DFT results

## γ-CuI
BLYP results
compression modulus: 30 GPa
experiment: bulk modulus 35.5 GPa

## β1-Ni3Si
RPBE results
ΔEf: -0.43 eV atom⁻¹
experiment: formation enthalpy -0.385 eV/atom (β', cubic)

## La4InSbS9 (P4_12_12)
revPBE results
length of lattice vector a: 10.517 Å
lattice constant c: 28.637 Å
experiment: a = 10.273, c = 28.312 Å (293 K, diffraction)

## GdAg2 intermetallic (I4/mmm)
HSEsol results
Gd spin moment: 7.12 μB

## Mn2Al3Si3O11(OH)3 (P21/m)
revPBE results
ΔEf: -2.15 eV atom⁻¹

## NaCl-type RbH
PET-OMat (a learned potential that was trained on PBE), at its own relaxed structure and not DFT's results
mean atomic volume: 27.7 Å3/atom
experiment: volume 27.50 Å³/atom (diffraction)

## palladium telluride PdTe2 (P-3m1)
r²SCAN0 results
calculated energy band gap: 0.00 eV
experiment: band gap 0 eV (a metal, no gap)

## Rb3Ta2AsS11 (Cc), on the r2SCAN+rVV10 structure
r²SCAN+rVV10 with independent particles and HSE06's gap, where absorption reaches 1 per μm results
remark: by direct transitions alone, 0.08 eV above the indirect gap
calculated Eg,opt: 2.85 eV
experiment: optical gap 2.21 eV (powder, electronic absorption spectroscopy)